{"formula": "HfSiC2", "sg": "P-4m2", "case": "+1.5% biaxial strain parallel to (001)", "xc": "PBE0", "remark": "doubtful: the step to a band edge, which was taken from another method's bands, may not hold here", "calculated smallest direct gap [eV]": 1.417}
{"formula": "ZrNCl", "sg": "R-3m", "case": "at 3 GPa", "xc": "PBE+D3(BJ)", "calculated smallest direct gap [eV]": 2.173, "expt.": "ZrNCl (R-3m) at ambient pressure: smallest direct gap 3.4 eV (at an unstated temperature, by optical absorption)"}
{"formula": "cubic perovskite CaCsF3", "sg": "Pm-3m", "xc": "HSE06@PBE", "calculated smallest direct gap [eV]": 9.379}
{"formula": "half-Heusler SnNiZr", "xc": "r2SCANh", "calculated smallest direct gap [eV]": 1.476, "expt.": "smallest direct gap 1.0 eV (half-Heusler, single crystal, optical reflectivity with Kramers-Kronig analysis)"}
{"formula": "zinc blende BP", "sg": "F-43m", "xc": "PW91", "calculated smallest direct gap [eV]": 3.456, "expt.": "BP (F-43m): smallest direct gap 4.25 eV (film, photo- and electroreflectance)"}
{"formula": "2H-MoSSe", "sg": "P63mc", "case": "biaxially strained by +2% in the (0001) plane, cell otherwise fixed", "xc": "HSE06@PBE", "calculated smallest direct gap [eV]": 1.808}
{"formula": "GaCaSiH", "sg": "P3m1", "xc": "GW (G₀W₀@LDA)", "calculated smallest direct gap [eV]": 1.793}
{"formula": "ZnTe", "sg": "F-43m", "xc": "PBE0", "calculated smallest direct gap [eV]": 2.904, "expt.": "band gap 2.39 eV (2 K)"}
{"formula": "BeTe", "sg": "F-43m", "case": "biaxially strained by +3.6% in the (110) plane, cell otherwise fixed", "xc": "RPBE", "calculated smallest direct gap [eV]": 3.170, "expt.": "unstrained BeTe (F-43m): smallest direct gap 4.2 eV"}
{"formula": "zinc blende CdTe", "sg": "F-43m", "xc": "HSE06@PBE", "calculated smallest direct gap [eV]": 1.497, "expt.": "band gap 1.45 eV (298 K)"}
{"formula": "BaSe", "sg": "Fm-3m", "case": "at the lattice parameters of BaS", "xc": "B3PW91", "calculated smallest direct gap [eV]": 3.310, "expt.": "unstrained BaSe (NaCl structure, Fm-3m): smallest direct gap 3.66 eV (2 K, at X)"}
{"formula": "ZnSiN2", "sg": "R-3m", "case": "+2% biaxial strain in the (11-20) plane", "xc": "HSE06@PBE", "calculated smallest direct gap [eV]": 3.970}